First-principles data

LaAgO3 [#221], under 5 GPa by rSCAN => volume 13.0 Å³ per atom
W2PtAl5 [#123] by MACE-MPA-0 (machine-learned potential) => volume 15.1 Å³ per atom
CaTiO3 [P4mm], on the lattice of SrTiO3 by DFT-PBEsol => lowest optical phonon at the zone centre (negative if imaginary) 60.74 cm⁻¹, mean electronic relative permittivity 5.692, long-wavelength refractive index (mean over directions) 2.386, birefringence (extraordinary less ordinary index) -0.085 [experiment: unstrained CaTiO3 (Pnma): refractive index 2.35 (at 589 nm); unstrained CaTiO3 (perovskite, Pnma): electronic permittivity 6.3, size of the birefringence 0.017 (at 589 nm)]
ordered W0.75Mo0.25Si2 [#12], +1.5% (010) biaxial strain by DFT-PBEsol => lattice constant a 9.172 Å, lattice constant b 9.010 Å, lattice constant c 4.585 Å, density 8.814 g/cm³, mean distance to the nearest neighbour 2.604 Å, shortest distance from Si to its first shell of neighbours 2.602 Å
β-MnNi by DFT (LDA) (remark: not the ground state) => volume 10.9 Å³ per atom [experiment: volume 13.23 Å³/atom (diffraction)]
CoNiGe2 [Pmn21] by DFT-PBE => lattice constant a 3.406 Å, lattice constant b 5.318 Å, lattice constant c 5.954 Å, density 8.097 g/cm³, mean distance to the nearest neighbour 2.343 Å, shortest distance from Ni to its first shell of neighbours 2.331 Å
WN [P63mc], +1.2% biaxial strain in the (10-10) plane by PET-OMat-S (machine-learned potential) => energy relative to the unstrained cell 5.749 meV/atom, mean in-plane stress, positive in tension 6.469 GPa
ordered Hf0.25Ti0.75O2 [#12], +2% (100) biaxial strain by GFN1-xTB (tight binding) => volume 9.9 Å³ per atom
ordered ZrTa0.5Nb0.5Si2 [#10], +2% (100) biaxial strain by DFT (LDA) => density of states within about 0.2 eV of the Fermi level 0.580 states/eV per atom
ordered Y2S0.5Se0.5Te2 [#12], under 4 GPa by PBE+D3(BJ) (remark: doubtful) => density of states within about 0.2 eV of the Fermi level 0.109 states/eV per atom
LiPSe2 [#9] by DFT (LDA) => hole mass (harmonic mean over directions) 0.582 m_e
InScO3 [R3c] by DFT (LDA) => shear modulus (Hill average) 74.01 GPa, Young's modulus (Hill average) 196.4 GPa, elastic constant C11 315.5 GPa, elastic constant C12 168.2 GPa, elastic constant C13 130.2 GPa
inverse perovskite Ba3PbO [#221] by PBE+D3(BJ) => bulk modulus 37 GPa
K6CSe [#187] by PET-MAD-S 1.6 (machine-learned potential) => formation energy 0.15 eV per atom
HfNbTi2O8 [#47], under 4 GPa by DFT (r2SCAN) => lattice constant a 3.038 Å, lattice constant b 6.610 Å, lattice constant c 6.639 Å, density 6.167 g/cm³, mean distance to the nearest neighbour 1.980 Å, shortest distance from Hf to its first shell of neighbours 2.043 Å
GeBi2SeTe3, two-dimensional (2D) nanosheet by optB88-vdW (remark: doubtful) => electron affinity 4.28 eV
4H-zinc(II) sulfide, -0.75% (0001) biaxial strain by DFT-PBEsol => computed smallest direct gap 2.132 eV [experiment: unstrained ZnS (4H, P63mc): band gap 3.85 eV]
MgTaNbO6 [#113], uniaxial strain ∥ [001]: -1.6% by DFT (r2SCAN) => lowest optical phonon at the zone centre (negative if imaginary) -60.46 cm⁻¹, mean electronic relative permittivity 5.011, long-wavelength refractive index (mean over directions) 2.239, birefringence (extraordinary less ordinary index) 0.094
ZrMoO5 [#107], under 8 GPa by DFT-PBEsol => lattice constant a 5.242 Å, lattice constant c 9.121 Å, density 3.540 g/cm³, mean distance to the nearest neighbour 1.821 Å, shortest distance from O to its first shell of neighbours 1.759 Å, longest distance from O to its first shell of neighbours 1.984 Å
MoSeTe, sheet by DFT-PBEsol => mean distance to the nearest neighbour 2.583 Å, height between the outermost atoms 3.469 Å, lattice constant a 3.375 Å, mean distance from the Mo site to its 6 nearest neighbours 2.610 Å
Zr2HfCN2 [#139] by SevenNet-l3i5 (machine-learned potential) => volume 12.4 Å³ per atom
strontium tin oxide (SrSnO3) [#148], uniaxial strain ∥ [0001]: -2% by MACE-MPA-0 (machine-learned potential) => energy relative to the unstrained cell 2.347 meV/atom, uniaxial stress, positive in tension -2.458 GPa
Pb2HfSnO6 [#107] by DFT-PBE => mean electron effective mass 0.33 electron masses
rutile titania [#136], +2.25% equibiaxial strain in (001), other strain components zero by DFT-PBE => lowest optical phonon at the zone centre (negative if imaginary) -169.0 cm⁻¹, mean electronic relative permittivity 7.862, long-wavelength refractive index (mean over directions) 2.804 [experiment: unstrained TiO2 (rutile, P42/mnm): electronic permittivity 7.33 (low temperature), refractive index 2.616 (at 589 nm, lower of two principal indices)]